Simulation summary

Crystal  Symmetry  System  measured  Method  Remark  Result
InAu$_{2}$BS$_{4}$  #82  -  -  LDA  -  calculated band gap 0.0 eV
Zn$_{4}$CsP$_{3}$  #123  -  -  PBEsol  -  lowest optical phonon at the zone centre (negative if imaginary) 49.35 cm⁻¹
RbCdP  P63/mmc  on the lattice of KCdP  -  PBEsol+D3(BJ)  without LO-TO splitting  highest zone-center phonon 303 cm⁻¹
Ti$_{4}$AsN$_{2}$S  #187  -  -  PBEsol  without LO-TO splitting  highest zone-center phonon 584 cm⁻¹
TiSrO$_{3}$  #11  -1.5% uniaxial strain along [001]  unstrained TiSrO3 (cubic perovskite, Pm-3m): highest zone-centre phonon = 546.1 cm⁻¹ (single crystal, 300 K, FTIR reflectivity)  PBEsol  without LO-TO splitting  highest zone-center phonon 832 cm⁻¹
Cd$_{2}$OS  #156  at 1 GPa  -  SevenNet-l3i5 (machine-learned potential)  -  volume 21 Å³ per atom
AlPGeS  #156  -  -  rVV10  -  bulk modulus 38 GPa
Au  #225  +3% uniaxial strain along [110]  unstrained Au (Fm-3m): band gap = 0 eV (a metal, no gap)  HSE06  -  calculated band gap 0.0 eV
BaCaAuGa  R3m  -  -  PET-OMAD-S (machine-learned potential)  -  shear modulus (Hill average) 10.35 GPa; Young's modulus (Hill average) 27.52 GPa; elastic constant C11 58.61 GPa; elastic constant C12 27.70 GPa; elastic constant C13 17.52 GPa; elastic constant C33 26.06 GPa
Sr$_{2}$CAs$_{2}$ClBr  #8  -  -  OFR2  doubtful  electron effective mass 2.24 electron masses
wurtz-stannite AgCd2GaSe4  Pmn21  -  -  PBEsol  -  formation energy -0.5 eV per atom
AgLaAlCa  #99  -  -  HSE06  -  bulk modulus 42 GPa